First-principles data

- Ca2Rh3 (space group Immm): GGA-PBEsol electronic DOS in a window of about ±0.2 eV centered on the Fermi energy 1.047 states/eV per atom, spin polarization near the Fermi level -7.82 %, Hill shear modulus 34.51 GPa, Hill Young's modulus E<sub>H</sub> 92.81 GPa, largest local magnetic moment (spin contribution) 0.259 μ_B, ħω_p (directional average) 4.880 eV
- Pt<sub>5</sub>In (space group P-62m), (0001) plane strained biaxially by -0.8%: HSE06 hybrid DFT computed energy gap 0.00 eV
- BeZnSe<sub>2</sub> (space group Pmc2<sub>1</sub>): GGA-PBEsol atomic volume 19.5 Å3/atom
- delafossite PdCoO<sub>2</sub> (space group R-3m), under +3.6% shear between [11-20] and [0001]: LDA+U electronic DOS in a window of about ±0.2 eV centered on the Fermi energy 0.118 states/eV per atom, E<sub>strained</sub> − E<sub>unstrained</sub> 2.692 meV atom⁻¹, shearing stress 2.472 GPa
- HgZn<sub>2</sub>S<sub>3</sub> (space group Imm2): r2SCAN meta-GGA atomic volume 21.5 Å3/atom
- Ta<sub>2</sub>Nb<sub>3</sub>CN<sub>4</sub> (space group P3m1): PBEsol+DMFT largest local d moment surviving at long times in the paramagnet 0.083 μ_B, largest equal-time local magnetic moment of any d shell 1.626 μ_B, mass enhancement m*/m 1.067
- CsAlSbH (space group R3m): GGA-PBEsol (remark: doubtful) hole effective mass (harmonic mean over directions) 0.274 mₑ
- PtAlPb (space group F-43m): r2SCAN meta-GGA atomic volume 21.2 Å3/atom
- Pd<sub>3</sub>In<sub>2</sub> (space group I4/mmm): GGA-PBEsol formation energy per atom -0.51 eV/atom
- ScInBiO<sub>2</sub> (space group I4mm): OFR2 atomic volume 17.9 Å3/atom
- MgZn<sub>2</sub>Sn<sub>2</sub>Se<sub>5</sub> (space group R3m): r2SCAN meta-GGA formation energy per atom -0.62 eV/atom
- Cu2Sb-type manganese aluminum germanide, (110) plane strained biaxially by -2%: GGA-PBEsol electronic DOS in a window of about ±0.2 eV centered on the Fermi energy 0.582 states/eV per atom, spin polarization near the Fermi level -59.90 %, largest local magnetic moment (spin contribution) 1.694 μ_B, E<sub>strained</sub> − E<sub>unstrained</sub> 11.39 meV atom⁻¹, direction-averaged in-plane stress σ<sub>ip</sub> (positive for tension) -6.163 GPa [experiment: unstrained MnAlGe (Cu2Sb type, P4/nmm): ordered moment = 1.7 μB (for Mn, M(I) site)]
- HgAsAlSeTe3 (space group P1, #1): rev-vdW-DF2 (remark: doubtful) hole effective mass (harmonic mean over directions) 0.570 mₑ
- B<sub>3</sub>P<sub>2</sub>Sb (space group P3m1): r2SCAN meta-GGA atomic volume 13.7 Å3/atom
- ordered InAs<sub>0.8</sub>Sb<sub>0.2</sub> (space group R3m), uniaxially strained by -0.75% along [11-20]: HSE06 hybrid DFT computed energy gap 0.00 eV
- CdSbBr (space group P21/m): optB88-vdW atomic volume 32.4 Å3/atom
- GeN<sub>3</sub>Cl (space group P2<sub>1</sub>/m): GGA-PBEsol θ<sub>D</sub> from elastic constants 194.2 K
- NbOs3 (space group Pm-3m): WC electronic DOS in a window of about ±0.2 eV centered on the Fermi energy 1.060 states/eV per atom, average v<sub>F</sub> 4.896 10⁵ m/s
- HfSn<sub>2</sub> (space group I4/mmm): HSE06 hybrid DFT electronic DOS in a window of about ±0.2 eV centered on the Fermi energy 0.745 states/eV per atom, average v<sub>F</sub> 6.055 10⁵ m/s
- CrNi<sub>5</sub> (space group P4/mmm): MACE-MPA-0 (machine-learned potential) atomic volume 11.0 Å3/atom
- TiGe<sub>2</sub> (titanium digermanide) (space group I4/mmm): PET-OMat-S (machine-learned potential) atomic volume 16.4 Å3/atom [experiment: TiGe2 (Fddd): volume = 15.97 Å³/atom (diffraction)]
- ordered Sr<sub>0.25</sub>Ba<sub>0.75</sub>S (space group P4/mmm): revTPSS (remark: doubtful) CBM effective mass 0.44 mₑ
- CdZn<sub>2</sub>SSe<sub>2</sub> (space group Cm), uniaxially strained by +3% along [100]: r2SCAN meta-GGA a 13.84 Å, cell length b 4.007 Å, c-axis lattice parameter 5.691 Å, crystal density 5.049 g/cm3, average nearest-neighbor distance 2.431 Å, shortest Cd–X distance (X in the first shell) 2.562 Å
- MgTaCu<sub>2</sub> (space group Fm-3m): BEEF-vdW compression modulus 124 GPa
- Ca2CdO3 (space group Immm): r2SCAN+D3(BJ)-ATM CBM effective mass 0.42 mₑ
- NbCu<sub>2</sub> (space group P6/mmm): HSE06 hybrid DFT θ<sub>D</sub> from elastic constants 436.7 K
- In<sub>3</sub>P<sub>2</sub>As (space group Pmn2<sub>1</sub>): PET-OMAD-S (machine-learned potential) θ<sub>D</sub> from elastic constants 268.4 K
- Zr<sub>2</sub>W<sub>2</sub>C<sub>3</sub> (space group Imm2), using the Ti<sub>2</sub>W<sub>2</sub>C<sub>3</sub> cell parameters: HSE06 hybrid DFT computed energy gap 0.00 eV
- RbTlInNbTe<sub>4</sub> (space group I222): PET-OMat-S (machine-learned potential) compression modulus 13 GPa
- Mg<sub>2</sub>AgGaTe<sub>4</sub> (space group I-42m): PET-OMAD-S (machine-learned potential) single-crystal elastic constant C44 18.39 GPa, ν (Hill average) 0.333, isotropic aggregate V<sub>P</sub> 3.474 km s⁻¹, S-wave velocity of the polycrystalline material 1.740 km s⁻¹, θ<sub>D</sub> from elastic constants 183.7 K
- CaMnF<sub>6</sub> (space group R-3), uniaxially strained by -4.5% along [0001], zero transverse strain: SevenNet-l3i5 (machine-learned potential) (remark: without LO-TO splitting) maximum zone-center phonon frequency (no LO-TO splitting) 594 cm^-1
- Ga<sub>3</sub>AlAs<sub>2</sub>Sb<sub>2</sub> (space group R3m), uniaxially strained by -1% along [1-100]: GAM atomic volume 27.9 Å3/atom